Simulation summary

vanadium(V) oxide arsenate [#14]
functional: r2SCAN meta-GGA
largest local spin magnetic moment μ_spin: 0.000 μB

GaInPSb [#160], -1.6% uniaxial strain along [0001]
functional: PET-MAD-S 1.6 (machine-learned potential)
softest optical mode frequency at q = 0 (negative if unstable): 49.37 cm⁻¹

aluminium oxide [#33], +2.4% biaxial strain in the (010) plane
functional: DFT (PBE)
average volume per atom: 9.5 Å³/atom
observed: unstrained Al2O3 (Pna21): volume = 9.03 Å³/atom (diffraction)

CdMg2ZnO4 [#38], -1.2% biaxial strain in the (001) plane
functional: DFT (PBEsol)
ΔE vs. the undeformed cell: 2.247 meV atom⁻¹
average in-plane stress (tensile positive): -2.154 GPa

SiSn [#51], -3% uniaxial strain along [010]
functional: MACE-MPA-0 (machine-learned potential)
average volume per atom: 27.0 Å³/atom

Heusler Co2MnSb [Fm-3m]
functional: r2SCAN meta-GGA
remark: doubtful
electronic density of states near the Fermi level (within about 0.2 eV): 0.189 states/eV per atom
spin polarization P close to the Fermi level: 99.95 %

TiSi3C4 [#156]
functional: MACE-MPA-0 (machine-learned potential)
Hill shear modulus: 95.32 GPa
E_VRH: 247.0 GPa
elastic stiffness coefficient c11: 382.9 GPa
elastic stiffness coefficient c12: 136.6 GPa
elastic stiffness coefficient c13: 94.06 GPa
elastic stiffness coefficient c33: 397.7 GPa

rock-salt BaSe [Fm-3m]
functional: GW (G0W0 from LDA)
computed minimum direct energy gap: 3.284 eV
observed: smallest direct gap = 3.66 eV (NaCl type, single crystal, 2 K, direct gap at X point)

KLiAu2S2 [#38]
functional: PET-MAD-S 1.6+D3(BJ) (machine-learned potential)
softest optical mode frequency at q = 0 (negative if unstable): -155.7 cm⁻¹

SnGeO2 [P4/nmm], -1.5% biaxial strain in the (001) plane
functional: DFT-LDA
average volume per atom: 14.6 Å³/atom

cinnabar-type mercuric telluride, +0.75% biaxial strain in the (0001) plane
functional: DFT (PBEsol)
softest optical mode frequency at q = 0 (negative if unstable): 21.54 cm⁻¹

ScBiFe2O6 [#146]
functional: DFT-LDA
electronic density of states near the Fermi level (within about 0.2 eV): 0.550 states/eV per atom
spin polarization P close to the Fermi level: -78.51 %
largest local spin magnetic moment μ_spin: 3.367 μB

Mo4SSe7 [P3m1], -1% biaxial strain in the (0001) plane
functional: PET-MAD-S 1.6+D3(BJ) (machine-learned potential)
ΔE vs. the undeformed cell: 2.462 meV atom⁻¹
average in-plane stress (tensile positive): -1.986 GPa

TaNb3N4 [#166]
functional: MACE-MPA-0 (machine-learned potential)
average volume per atom: 11.0 Å³/atom

Ru2GeSi [#123]
functional: PET-OMat-S (machine-learned potential)
ΔHf: -0.39 eV/atom

InSrN [#131]
functional: PET-MAD-S 1.6 (machine-learned potential)
softest optical mode frequency at q = 0 (negative if unstable): -206.6 cm⁻¹

CoCuC2 [#38], at 4.5 GPa
functional: DFT (PBE)
remark: doubtful: the run may have ended in a false, metastable or unconverged electronic or spin state
a-axis lattice constant: 2.512 Å
lattice parameter b: 3.745 Å
cell parameter along the c axis: 7.060 Å
ρ: 7.327 g cm⁻³
mean NN distance: 1.719 Å
shortest C nearest-neighbour distance: 1.468 Å

ZrMoCN [#156]
functional: DFT (PBEsol)
remark: without LO-TO splitting
ω_max(Γ): 636 cm⁻¹

Ag2CdGeSe4 [#5]
functional: DFT (PBEsol)
a-axis lattice constant: 8.440 Å
lattice parameter b: 11.54 Å
cell parameter along the c axis: 5.969 Å
ρ: 5.786 g cm⁻³
mean NN distance: 2.479 Å

Li2TaNbO6 [#148], -0.5% uniaxial strain along [11-20]
functional: MACE-MPA-0 (machine-learned potential)
average volume per atom: 11.0 Å³/atom

anti-CdCl2-type Cs2O [R-3m], -1.2% biaxial strain in the (0001) plane
functional: DFT (PBE)
computed minimum direct energy gap: 0.896 eV
observed: unstrained Cs2O (R-3m): smallest direct gap = 2.2 eV (powder, 4.2 K, optical absorption)

AlB3As4 [#44]
functional: r²SCAN+D3(BJ)
a-axis lattice constant: 3.511 Å
lattice parameter b: 24.65 Å
cell parameter along the c axis: 5.812 Å
ρ: 4.741 g cm⁻³
mean NN distance: 2.081 Å
shortest As nearest-neighbour distance: 1.902 Å

PtPdTe4 [#12]
functional: DFT (PBEsol)
average volume per atom: 24.1 Å³/atom

ScGaN2 [#156]
functional: SevenNet-l3i5 (machine-learned potential)
K0: 150 GPa

MgCdZnO3 [#1], Cm order with 56% unlike pairs
functional: SevenNet-l3i5 (machine-learned potential)
average volume per atom: 13.7 Å³/atom

SrPdO2 [P4/mmm]
functional: DFT-LDA
ΔHf: -2.05 eV/atom

CdZnO2 [#160], -0.5% biaxial strain in the (0001) plane
functional: PBEsol+U
remark: doubtful: the gap is so narrow that the bands may be crossed or inverted
computed minimum direct energy gap: 0.084 eV

Sr2CuTl2O6 [#64], -2.4% uniaxial strain along [010]
functional: DFT (PBEsol)
maximum first-shell bond length around thallium: 2.100 Å
average strain perpendicular to the loading direction: 0.777 %

GaSc2N3 [#156]
functional: PET-OMAD-S (machine-learned potential)
ΔHf: -1.31 eV/atom

PbMgSeTe [#156]
functional: PET-OMAD-S (machine-learned potential)
ΔHf: -0.59 eV/atom

Hf3TeSSe4 [#8]
functional: PET-OMat-S (machine-learned potential)
remark: doubtful: it relaxed to a cell whose proportions differ from the given one's by over 8%; without LO-TO splitting
ω_max(Γ): 277 cm⁻¹

GeSc2Te4 [#166]
functional: rVV10
electron effective mass: 1.26 m_0